DFT results

| compound | symmetry | system | measured | theory | remark | result |
|---|---|---|---|---|---|---|
| Tl4Ta2S11 | P-1 | - | - | HSEsol | - | theoretical band gap E$_{g}$ 2.13 eV |
| antifluorite Li2Te | Fm-3m | - | formation enthalpy -355.64 kJ/mol (298.15 K) | BLYP | - | formation energy -1.18 eV/atom |
| 3R-AgGaO$_{2}$ | - | - | AgGaO2 (Pna21): volume 13.59 Å³/atom (293 K, diffraction) | AM05 | - | V/N 12.0 A^3/atom |
| CaCu5-type LaNi$_{5}$ | - | - | a = 5.031, c = 3.982 Å (CaCu5 type, powder, secondary phase in two-phase alloy, XRD Rietveld refinement) | r2SCAN | - | a 4.960 Å; c 3.938 Å |
| α-FeP4 | P21/c | - | band gap 0.32 eV (monoclinic, 300 K, thermal gap, twice the resistivity activation energy, resistivity vs temperature) | r²SCAN0 | - | theoretical band gap E$_{g}$ 2.83 eV |
| Ba$_{4}$Ga$_{4}$SnSe$_{12}$ | P$\bar{4}$2$_{1}$c, #114 | - | volume 28.69 Å³/atom (153 K, diffraction) | LDA | - | V/N 27.3 A^3/atom |
| rutile FeF$_{2}$ | P4$_{2}$/mnm, #136 | - | ordered moment 4.05 μB (rutile, powder, for Fe, neutron diffraction) | MS2 | - | spin moment of iron 3.34 Bohr magnetons |
| CaFeSi$_{2}$O$_{6}$ | C2/c, #15 | - | volume 11.27 Å³/atom (297 K, diffraction) | B3LYP | - | V/N 11.7 A^3/atom |
| szomolnokite (FeSO$_{4}$·H$_{2}$O) | C2/c, #15 | - | - | rVV10 | - | elastic modulus C$_{33}$ 70.2 GPa; elastic modulus C$_{44}$ 25.4 GPa; elastic modulus C$_{66}$ 26.6 GPa |
| AlB2-type HfB$_{2}$ | P6/mmm, #191 | - | shear modulus 236 GPa (hexagonal, average shear modulus), Young's modulus 500 GPa (298 K), Poisson's ratio 0.118 | HSE06+D3 | - | aggregate shear modulus 285 GPa; E$_{iso}$ 636 GPa; orientation-averaged Poisson's ratio 0.117; elastic modulus C$_{11}$ 680 GPa; elastic modulus C$_{12}$ 59.7 GPa; elastic modulus C$_{13}$ 127 GPa |
| AlSb | F$\bar{4}$3m, #216 | - | electronic permittivity 10.24 (300 K) | BLYP | - | ε$_{inf}$ 12.3 |
| CsInCl3 | I4/m | on the r2SCAN+rVV10 structure | optical gap 2.9 eV (charge-ordered distorted double perovskite, 300 K, optical absorbance in diamond anvil cell) | G0W0@HSE06 | - | theoretical E$_{g}$^dir 3.91 eV |
| tetragonal BiOI | - | - | - | B3LYP | it relaxed far from the starting structure; without LO-TO splitting | highest phonon wavenumber at q = 0 (without LO–TO splitting) 474 1/cm |
| antifluorite Na$_{2}$Se | - | - | a = 6.81 Å (fluorite, X-ray diffraction) | BEEF-vdW | - | a 6.873 Å |
| LuCoC2 | Amm2 | - | - | PBE+D3 | - | spin moment of cobalt 0.00 Bohr magnetons |
| Y3Ga5O12 | Ia-3d | - | Debye temperature 584.5 K (garnet) | B3LYP | - | Debye temperature T$_{D}$ 574 K |
| Ba$_{8}$Sn$_{4}$S$_{15}$ | Pca2$_{1}$, #29 | - | - | r²SCANh | - | V/N 29.4 A^3/atom |
| sillenite-type Bi$_{12}$TiO$_{20}$ | - | - | - | r²SCAN+D3 | - | formation energy -1.52 eV/atom |
| CoF$_{2}$ | P4$_{2}$/mnm, #136 | - | - | optB88-vdW | in its own antiferromagnetic order | net spin moment 0.00 μB/atom |
| Heusler Fe$_{2}$MnSi | - | - | - | revPBE | - | formation energy -0.31 eV/atom |
| rutile ZnF2 | P42/mnm | - | volume 11.55 Å³/atom (diffraction) | LAK | - | V/N 11.7 A^3/atom |
| Ba$_{3}$Dy$_{2}$P$_{4}$S$_{16}$ | Pbcn, #60 | - | volume 24.72 Å³/atom (293 K, diffraction) | revPBE | - | V/N 27.3 A^3/atom |
| Cu2MnAl Heusler alloy | Fm-3m | - | saturation moment per atom 1.03 μB (L2_1) | revTPSS | - | net spin moment 0.88 μB/atom |
| GdRu$_{2}$ | P6$_{3}$/mmc, #194 | - | formation enthalpy -65.1 kJ/mol, or -0.2249 eV/atom (powder, direct synthesis calorimetry) | HSEsol | - | formation energy -0.24 eV/atom |